DFT results

[PBEsol] La3GaSi (P2_1/m, monoclinic), (100) slab, film thickness 13.7 Å: ⟨d_NN⟩ = 2.863 Å, height difference between the highest and lowest nuclei in the film = 12.79 Å, minimum nearest-neighbour distance = 2.503 Å
[HSE06] La3MnGaSe7 (P6_3, hexagonal) (remark: not the ground state): calculated widest gap in the density of states around E_F = 2.493 eV, calculated energy separation between the highest filled and lowest empty states = 2.493 eV, maximum site-projected spin moment = 4.564 μ_B
[OFR2] MnV3Cr3Ru (Pmmm, orthorhombic) (remark: doubtful: the cell and its end members may not have kept one structure): energy of mixing ΔE_mix (reference states: V4Cr3Ru and Mn4Cr3Ru, both in space group Pmmm) = -15.80 meV per atom
[r²SCAN+D3(BJ)] Hf2TiSnTe8 (P2/m): N(E) within ~0.4 eV of E_F = 0.333 states/eV per atom
[r2SCAN] Ga3AlP4 (I2_12_12_1, orthorhombic), neutral Ga_Al, 32 atoms per supercell, pure elements as reference: E_form = 0.4 eV
[PBEsol] Ba3Cu3Si2 (R-3m, rhombohedral), neutral V_Si, 32 atoms per supercell, pure elements as reference: E_form = 2.1 eV
[r²SCAN+D3(BJ)] Sr2Ir3PtGa4 (P-4m2, tetragonal): N(E) within ~0.4 eV of E_F = 0.348 states/eV per atom
[r2SCAN] V8Mo4Cr (C2/m), (100) surface, 8.5 Å film: N(E) within ~0.2 eV of E_F = 0.975 states/eV per atom
[r2SCAN] MnPt7Si2 (I4/mmm), (100) surface, 5.9 Å film (remark: not the ground state): ⟨d_NN⟩ = 2.474 Å, height difference between the highest and lowest nuclei in the film = 4.021 Å, minimum nearest-neighbour distance = 2.373 Å
[r²SCAN+rVV10] tetragonal LaVO4 (I41/amd): calculated widest gap in the density of states around E_F = 3.430 eV, calculated energy separation between the highest filled and lowest empty states = 3.430 eV [expt.: LaVO4 (monoclinic monazite, P21/c): band gap = 3.5 eV (powder)]
[r2SCAN] Pt4Ni3Al2 (C2/m, monoclinic): lattice parameter along the a axis = 8.063 Å, b-axis length = 3.854 Å, unit-cell edge length c = 7.903 Å
[MACE-MPA-0 (machine-learned potential)] Ta2Nb9 (C2/m, monoclinic): cell volume per atom = 18 A^3/atom
[PBEsol] AlB2-type hafnium diboride (P6/mmm, hexagonal), (10-11) slab, film thickness 6.4 Å: surface energy per unit area = 3.3 J m⁻²
[r2SCAN] CrPdAs (P-62m, hexagonal), (10-10) slab, film thickness 11.2 Å: calculated bandgap = 0.0 eV
[mBEEF] Mg2CuNiGe2, (010) film, about 12 Å thick ({001} on the underlying tetragonal axes): N(E) within ~0.2 eV of E_F = 0.524 states/eV per atom
[PBEsol] NdRhSi3 (I4mm): lattice parameter along the a axis = 4.162 Å, unit-cell edge length c = 9.796 Å, calculated density = 6.485 g/cm3, ⟨d_NN⟩ = 2.484 Å, minimum nearest-neighbour distance = 2.338 Å
[HSE12] V2Sn (I4/mmm, tetragonal), (101) slab, film thickness 6.1 Å (remark: doubtful: it includes the strain energy of another functional's geometry): surface energy per unit area = 1.9 J m⁻²
[WC] Y2PtAg (P4/mmm, tetragonal), (110) slab, film thickness 9.9 Å (remark: doubtful): N(E) within ~0.2 eV of E_F = 0.757 states/eV per atom
[LDA] ilmenite-type zinc tin trioxide (R-3, rhombohedral), Sc_Sn, x_Sc = 12.5%: calculated widest gap in the density of states around E_F = 1.568 eV, calculated energy separation between the highest filled and lowest empty states = 0.000 eV [expt.: undoped ZnSnO3 (R-3): band gap = 3.7 eV (powder, optical absorption)]
[PET-OMat-S+D3(BJ) (machine-learned potential)] HfSeTe, neutral V_Se (site 2 of 3) in a sheet, 27 atoms per supercell, pure elements as reference: E_form = 3.3 eV
[r2SCAN] MnBeTe2 (Cm, monoclinic) (remark: not the ground state): m_h* (harmonic average over directions) = 0.323 m0, G_H = 22.14 GPa, VRH-averaged elastic modulus E = 57.75 GPa, maximum site-projected spin moment = 4.567 μ_B, Poisson's ratio (Hill) = 0.304, polycrystalline longitudinal sound velocity = 4.007 km/s
[rMS-RPBEl] germanium oxide (I-4, tetragonal), Sb_Ge, 1 out of 12: calculated widest gap in the density of states around E_F = 1.867 eV, calculated energy separation between the highest filled and lowest empty states = 0.965 eV [expt.: undoped GeO2 (amorphous): optical gap = 5.6 eV (absorption edge, fused glass)]
[r2SCAN] AgSb2Te4 (R-3m, rhombohedral), 2D sheet, 2 layers thick: E_vac − E_F = 4.9 eV
[r2SCAN] TlAlPo2 (I4/mcm, tetragonal): CBM effective mass = 0.32 m0